DFT results

| Formula | Space group | Case | Theory | Remark | Result | observed |
|---|---|---|---|---|---|---|
| BaVS3 (barium vanadium sulfide) | C222_1, No. 20 | (110) slab, 17.2 Å film | r2SCAN | doubtful: the result may have an error that comes from the set-up or the analysis | ionization energy 3.87 eV | - |
| double perovskite La2NiRuO6 | - | Fe on the Ni site, 1 in 4 | r2SCAN | - | substitution energy E_sub -0.77 eV | - |
| Cu2InSi | P2_1/m, No. 11 | - | PBEsol | - | formation energy from the elements -0.02 eV/atom | - |
| In5Ga3As8 | Pmm2 | P substituting for As (site 1 of 6), 1 in 16 | PBEsol | doubtful | substitution energy E_sub -0.06 eV | - |
| ZrNb3C2N2 | P4/mmm | - | PET-OMat-S (machine-learned potential) | - | average volume per atom 11.6 Å³/atom | - |
| Ti2CrIr2CoGa2 | P-4m2, No. 115 | - | PBEsol+DMFT | - | largest long-lived d-shell local moment in the paramagnetic state 2.198 Bohr magnetons; maximum equal-time d-shell moment 2.809 Bohr magnetons | - |
| Ca3Pd2Au | - | (110) thin film, about 7 Å thick | PBEsol | - | average DOS within approximately ±0.2 eV of the Fermi level 0.315 states/eV per atom | - |
| B3AlNP3 | Amm2, No. 38 | - | r2SCAN | - | G_Hill 136.8 GPa; Young's modulus E in the Hill approximation 321.7 GPa; Poisson's ratio (Voigt–Reuss–Hill average) 0.176; H_V (empirical estimate) 20.66 GPa; longitudinal acoustic velocity (polycrystalline average) 10.88 km/s; speed of sound (shear waves, polycrystal) 6.826 km/s | - |
| V6Au | - | (10-10) thin film, about 10 Å thick ({541} on the underlying cubic axes), with Mn for the outermost V | r2SCAN | - | average DOS within approximately ±0.2 eV of the Fermi level 1.066 states/eV per atom | - |
| MgTi3O6 | R-3, No. 148 | - | PBEsol | - | average volume per atom 10.6 Å³/atom | - |
| BaLa2ZnO5 | I4/mcm, No. 140 | Sr on the Ba site, 1 in 4 | HSE06 | - | cell length a 6.877 angstrom; unit-cell parameter c 11.55 angstrom; ⟨d⟩ from the doped site to its 10 NNs 2.909 angstrom; relative change in volume per atom -0.784 % | - |
| WMo2Se4Te2 | - | As on the Se site (site 2 of 4) in a sheet, 1 in 12 | HSE06 | - | calculated width of the largest electronic gap close to E_F 1.581 eV; calculated E_gap (HOMO-LUMO) 0.000 eV | - |
| CuSiO3 | Pmma | - | r2SCANh | not the ground state; doubtful | calculated width of the largest electronic gap close to E_F 2.886 eV | CuSiO3 (dehydrated dioptase, R-3): band gap = 3.52 eV (powder, 300 K, UV-VIS reflectance) |
| MgH2OCl2(001) surface | Pnma, No. 62 | 5.6 Å film | MACE-MPA-0+D3(BJ) (machine-learned potential) | - | surface energy σ 0.43 J m⁻² | - |
| ZnN6 | C2, No. 5 | F on the N site (site 4 of 8), 8.33% F | optB86b-vdW | - | net μ_spin per cell 2 Bohr magnetons; largest atomic spin magnetic moment 0.636 Bohr magnetons | - |
| LaCoGe2(001) surface | Cmcm, No. 63 | 12.6 Å film | HSE06 | doubtful: it includes the strain energy of another functional's geometry | surface energy σ 1.27 J m⁻² | - |
| YPtNi | P31m | - | r2SCAN-L | - | average DOS within approximately ±0.4 eV of the Fermi level 0.652 states/eV per atom | - |
| W2S5O | I4/mmm, No. 139 | - | PET-OMAD-S (machine-learned potential) | - | θ_D^el 342.1 K | - |
| CsPdTe(010) surface | C2/m, No. 12 | 9.1 Å film | vdW-DF3-opt1 | - | EA 4.16 eV | - |
| Ti6In2N | Fm-3m | (111) surface, 19.1 Å film | r2SCAN+SOC | - | E_vac − E_F 4.53 eV | - |
| ScTaO4 (scandium tantalate) | P2/m, No. 10 | neutral Ta-on-Sc antisite, 24-atom cell, from the pure elements | r2SCAN+D3(BJ) | - | defect formation energy 4.62 eV | - |
| A15 Mo3Ge | Pm-3n | - | PBEsol | - | average DOS within approximately ±0.4 eV of the Fermi level 0.502 states/eV per atom | - |
| MnIr7 | I4/mmm, No. 139 | Mo on the Mn site, 1 in 4 | r2SCAN | - | cell length a 5.432 angstrom; unit-cell parameter c 7.683 angstrom; ⟨d⟩ from the doped site to its 12 NNs 2.701 angstrom; relative change in volume per atom 0.441 % | - |
| CoNi6Cu | P4/mmm | Zn substituting for Ni (next to 4 Co and 8 Ni), 1 in 24 | r2SCAN | - | cell length a 3.509 angstrom; unit-cell parameter c 6.960 angstrom; ⟨d⟩ from the doped site to its 12 NNs 2.487 angstrom; relative change in volume per atom 0.721 % | - |
| AuPS2 | Pm, No. 6 | - | HSE06+D3 | - | calculated minimum vertical band gap 1.716 eV | - |
| ZrVS4(010) surface | Pc, No. 7 | 6.0 Å film | r2SCAN+SOC | - | ionization energy 6.29 eV | - |
| HfPt5Al | P4/mmm, No. 123 | - | r2SCAN+rVV10 | - | average DOS within approximately ±0.4 eV of the Fermi level 0.322 states/eV per atom | - |
| Fe6CoNi | R-3m, No. 166 | neutral vacant Fe site (next to 1 Co, 4 Fe and 3 Ni), 32-atom cell, from the pure elements | r2SCAN+rVV10 | - | defect formation energy 2.28 eV | - |
| SrPtZn(10-10) surface | P-62m, No. 189 | 6.3 Å film | PBEsol | - | E_vac − E_F 2.57 eV | - |
| CsRbHgF6 | P3m1 | neutral O interstitial, 27-atom cell, from the pure elements | r2SCAN | - | defect formation energy 1.56 eV | - |
| La4IrO7 | C2/m, No. 12 | Ba on the La site (8-fold site), 1 in 12 | r2SCAN+SOC | doubtful: it includes the strain energy of another functional's geometry | substitution energy E_sub 3.04 eV | - |
| Mg3Y4Bi | R-3m | (11-20) surface, 13.3 Å film | r2SCAN | - | mean nearest-neighbor separation 3.202 angstrom; vertical distance between the film's topmost and bottommost nuclei 11.27 angstrom; smallest interatomic separation 3.110 angstrom | - |